At the BEEF-vdW level, orthorhombic Ti2TaIr (Ama2) shows a volume of 16 Å³/atom.
According to LDA, CoNi3Se4 (P-43m) (-1% biaxial strain in the (110) plane) has a computed band gap of 0.0 eV.
According to PBEsol, Rb2LiHoF6 (Fm-3m) has a largest spin moment on one atom of 3.855 μB.
According to PBEsol+SOC, tetragonal TiFe2Al (P4/mmm) ((100) biaxial strain, ε = -0.75%) has a density of states within about 0.2 eV of the Fermi level of 1.131 states/eV per atom, a largest spin moment on one atom of 0.327 μB and a largest orbital moment on one atom, in size of 0.025 μB.
According to HISS, monoclinic C10H6Ga2F4N4 (C2/m) (uniaxial strain ∥ [001]: +1.5%) has a computed band gap of 5.4 eV.
At the RS-DDH level, monoclinic C34H16 (P21/c) (-2.25% biaxial strain parallel to (001), zero out-of-plane strain) (remark: doubtful: the step to a band edge, which was taken from another method's bands, may not hold here) shows a computed band gap of 2.6 eV.
According to SevenNet-0 (machine-learned potential), Mn2Ge4SeTe5 (C2/m) (remark: not the ground state) has a formation energy of -0.1 eV/atom.
At the r²SCAN level, cubic Ni3AuS (Pm-3m) shows a bulk modulus of 150 GPa.
According to HSE06, orthorhombic Ta3W3Ti2 (Immm) (at 8 gigapascals) has a volume of 16 Å³/atom.
According to HSE06, tetragonal Cd4Ag4Bi3Sb (I4mm) (same cell size and shape as Mg4Ag4Bi3Sb) has a computed band gap of 0.0 eV.
According to rev-vdW-DF2, a free-standing 2D crystal of WMo2S6 (+4.5% equibiaxial in-plane strain) has an electron affinity of 5.0 eV.
According to vdW-DF3-opt1, Zr2CoNi (Amm2) (-3% uniaxial strain along [001], other dimensions held) has a computed band gap of 0.0 eV.
At the HSEsol level, tetragonal UGeS (P4/nmm) shows a net magnetic moment of 0.7 μB/atom.
According to mBEEF, orthorhombic Al8N2P4SbAs (Fmm2) (uniaxial strain ∥ [001]: +4.5%) (remark: doubtful: the gap is so narrow that the bands may be crossed or inverted) has a computed smallest direct gap of 0.301 eV.
According to PBEsol, tetragonal Rh3Mg2In (P4/mmm) has a density of states within about 0.2 eV of the Fermi level of 0.417 states/eV per atom, a shear modulus (Hill average) of 72.86 GPa, a Young's modulus (Hill average) of 186.5 GPa, an elastic constant C11 of 211.9 GPa, an elastic constant C12 of 105.9 GPa and an elastic constant C13 of 104.6 GPa.
According to r²SCAN, tetragonal CaPdAl2Ge (I4mm) has a density of 4.782 g/cm³, a mean distance to the nearest neighbour of 2.632 Å, a lattice constant a of 4.071 Å and a mean distance from the Al site to its 8 nearest neighbours of 2.727 Å.
According to PET-OMAD-S (machine-learned potential), ZrGaAl2 (I4/mmm) has a lowest optical phonon at the zone centre (negative if imaginary) of 86.94 cm⁻¹.
According to HSE06, rhombohedral TaNb2WC4 (R-3m) (R-3m configuration, 20% heteroatomic pairs) (remark: doubtful: it includes the strain energy of another functional's geometry) has an energy relative to the R3m order with 20% unlike pairs of -1.588 meV/atom.
At the MACE-MPA-0 (machine-learned potential) level, tetragonal CaPdRuGe2 (I-4m2) shows a volume of 19 Å³/atom.
At the r²SCAN level, orthorhombic YZnIn (Imm2) shows a density of states within about 0.2 eV of the Fermi level of 0.481 states/eV per atom.
According to r²SCAN, monoclinic Ba3Ag3AuIn2 (Cm) ((100) biaxial strain, ε = -1%) has a longest distance from Ag to its first shell of neighbours of 3.656 Å and a strain normal to the (100) plane of 1.105 %.
At the HSE06 level, tetragonal Ag3Ni2F7 (I4/mmm) (at 16 gigapascals) shows a largest spin moment on one atom of 1.790 μB.
According to vdW-DF-C09, tetragonal Ag2CuAl2 (I4mm) has a computed band gap of 0.0 eV.
According to r2SCAN+SOC, PtZn3 (I4/mmm) has a density of states within about 0.2 eV of the Fermi level of 0.216 states/eV per atom and a mean Fermi velocity of 9.809 10⁵ m/s.
At the PBEsol+DMFT level, rhombohedral CuGeF6 (R-3) shows a largest lasting moment of a d shell in the paramagnet of 0.960 μB and a largest instantaneous moment of a d shell of 0.982 μB.
According to r²SCAN, orthorhombic Mo2IrCu2Pt3 (Pmm2) has a density of states within about 0.2 eV of the Fermi level of 0.842 states/eV per atom, a shear modulus (Hill average) of 81.78 GPa, a Young's modulus (Hill average) of 222.1 GPa, a Poisson's ratio (Hill average) of 0.358, a longitudinal speed of sound in a polycrystal of 4.832 km/s and a transverse speed of sound in a polycrystal of 2.272 km/s.
According to OFR2, tetragonal AuAg8 (I4/mmm) (+1.5% biaxial strain parallel to (001), zero out-of-plane strain) has a density of states within about 0.2 eV of the Fermi level of 0.275 states/eV per atom.
At the HSE06+D3(BJ) level, orthorhombic C7Cl9N (Fdd2) (remark: doubtful) shows a mean electron effective mass of 4.14 m_e.
According to EAM (force field), orthorhombic W5Co (Cmmm) (ε = -2.25% along [100], all other strain components zero) has an energy relative to the unstrained cell of 11.01 meV/atom and a uniaxial stress, positive in tension of -10.37 GPa.
According to SevenNet-0 (machine-learned potential), anatase-type zirconium(IV) oxide has a formation energy of -3.4 eV/atom. Experimentally, ZrO2 (phase not stated) has a formation enthalpy of -1090 kJ/mol (298 K).
According to WC, cubic BaVO3 (Pm-3m) has a volume of 12 Å³/atom.
According to r2SCAN+rVV10, CuMnO2 (P-1) has a largest spin moment on one atom of 3.670 μB. Measurements on it find an ordered moment of 3.03 μB (triclinic low-temperature crednerite (C-1 setting), for Mn, 4 K, neutron powder diffraction).